r2SCAN run on tetragonal Ag2GaBO4 [I-4] finished: calculated lowest direct bandgap = 1.250 eV
r2SCAN run on LiTaPtHg [F-43m], on the lattice of LiTaPtZn finished: calculated lowest direct bandgap = 1.520 eV
LDA run on MgHgZn2Te4 [P3m1] finished: calculated lowest direct bandgap = 0.585 eV
HSE06+D3 run on bcc sulphur hexafluoride finished: calculated lowest direct bandgap = 9.320 eV
B1WC run on R-niobium(V) oxide, shear strain of +3.6% between the [010] and [001] directions finished: calculated lowest direct bandgap = 4.294 eV; vs observed: unstrained Nb2O5 (orthorhombic, Pbam): band gap 3.5 eV
r2SCAN run on LaTeF [R-3m] finished: calculated lowest direct bandgap = 1.870 eV
HSE06 run on wurtzite AlN [P63mc], -0.5% uniaxial strain along [0001] finished: calculated lowest direct bandgap = 5.627 eV; vs observed: unstrained AlN (wurtzite, P63mc): band gap 6.2 eV (300 K, direct)
r2SCAN run on tetragonal Rb3TlCl4 [I4/mmm], (100)-plane biaxial strain: +3%, cell clamped out of plane finished: calculated lowest direct bandgap = 4.311 eV
PBE0 run on MgPb3Sn2S6 [C2/m], at 4 GPa (remark: doubtful: differences from other cells or methods may come from unequal k-meshes, smearings or other settings) finished: calculated lowest direct bandgap = 0.849 eV
HSE06 run on monoclinic MgCd2Te3 [Cc] finished: calculated lowest direct bandgap = 2.185 eV
AM05+U run on orthorhombic Cd2Hg2ZnS5 [Imm2] finished: calculated lowest direct bandgap = 0.457 eV
HSE06 run on monoclinic MgZn3S2Te2 [C2], uniaxial strain ∥ [100]: -1.6% finished: calculated lowest direct bandgap = 2.592 eV, E_strained − E_unstrained = 1.100 meV/atom, uniaxial normal stress (compression negative) = -0.871 GPa
PBEsol run on tetragonal CsNaCdSnS4 [I-4] finished: calculated lowest direct bandgap = 1.814 eV
rev-vdW-DF2 run on HfPtS2Se2 [Cm], on the lattice of TiPtS2Se2 (remark: doubtful: the gap is so narrow that the bands may be crossed or inverted) finished: calculated lowest direct bandgap = 0.831 eV
r2SCANh run on orthorhombic YSc2GaN4 [Cmmm], ε_biax = -2.4% in the (001) plane finished: calculated lowest direct bandgap = 1.350 eV
evGW0@r2SCAN run on rhombohedral AlBN2 [R3m], shear strain of +0.75% between the [1-100] and [0001] directions finished: calculated lowest direct bandgap = 5.493 eV
DD-RSH-CAM run on orthorhombic BaSrAl4S4Se4 [C222], at 2 GPa finished: calculated lowest direct bandgap = 5.084 eV
HISS run on monoclinic CuAgB2S2Se2 [C2], ε_biax = -0.8% in the (010) plane finished: calculated lowest direct bandgap = 3.290 eV
PBEsol0 run on rhombohedral TaNS [R-3m] finished: calculated lowest direct bandgap = 2.148 eV
LAK run on triclinic Au2SbAsS4 [P1], (010)-plane biaxial strain: -3%, cell clamped out of plane finished: calculated lowest direct bandgap = 1.791 eV
HSE06 run on orthorhombic AgCd2InSe2S2 [Fmm2] finished: calculated lowest direct bandgap = 1.473 eV
HSE06 run on CaF2 [Fm-3m], -0.75% uniaxial strain along [111] finished: calculated lowest direct bandgap = 9.686 eV; vs observed: unstrained CaF2 (Fm-3m): smallest direct gap 12.1 eV (far-UV reflectance)
HSE06 run on wurtzite gallium(III) nitride [P63mc], shear strain of +4.5% between the [1-100] and [11-20] directions finished: calculated lowest direct bandgap = 3.061 eV, E_strained − E_unstrained = 8.388 meV/atom, shear stress = 5.255 GPa; vs observed: unstrained GaN (P63mc): band gap 3.44 eV (direct)
evGW0@r2SCAN run on cubic IrPS [P213], [001] axis strained by +3.6%, remaining dimensions unchanged finished: calculated lowest direct bandgap = 2.866 eV